Computed values

BLYP gives rock-salt RbBr a vL of 2.48 km s⁻¹, a vT of 1.41 km s⁻¹ and a characteristic Debye temperature Θ of 129 K. When it is measured, the longitudinal speed of sound is 2.59 km/s (at 298 K), the transverse speed of sound is 1.387 km/s (rock salt, single crystal, 295 K, Hill average of single-crystal constants, ultrasonic pulse) and the Debye temperature is 131 K.

rVV10 predicts that SrIn2O4 [Pnma] has a theoretical band gap of 1.64 eV. When SrIn2O4 (Pnma) is measured, the band gap is 3.8 eV (orthorhombic, powder, UV-vis diffuse reflectance).

BEEF-vdW predicts that CaTa4O11 [P6322] has a theoretical smallest direct band-gap energy Eg,dir of 3.70 eV. In experiments on it, the band gap is 4.4 eV (powder).

DFT (PBE) predicts that Ga1 Te2 Tl1 [I4/mcm] has a mean atomic volume of 32.4 Å^3/atom. In the lab, Ga1 Te2 Tl1 (I4/mcm) shows a volume of 30.48 Å³/atom (diffraction).

r²SCAN+D3 predicts that pyrite-type SiAs2 [Pa-3] has a mean atomic volume of 18.1 Å^3/atom. In the lab, it shows a volume of 18.21 Å³/atom (diffraction).

CAM-B3LYP predicts that N8 Si5 Sr2 [Pmn21] (based on the r2SCAN crystal structure) has a theoretical band gap of 7.48 eV. In the lab, it shows an optical gap of 4.4 eV (approximate, reflection spectrum).

DFT (r2SCAN) predicts that Ga2 Ge1 Na2 S6 [Fdd2] has a lattice constant a of 12.604 Å, a b-axis lattice constant of 22.668 Å and a lattice parameter c of 7.312 Å. Experimentally, Ga2 Ge1 Na2 S6 (Fdd2) has a = 12.405, b = 22.73, c = 7.274 Å (single crystal, 293 K, single-crystal X-ray diffraction, on the paper's own axes).

r²SCAN, at 300 K with vibrations gives cubic Laves phase MgCu2 a mean atomic volume of 14.3 Å^3/atom. When it is measured, the volume is 14.42 Å³/atom (diffraction).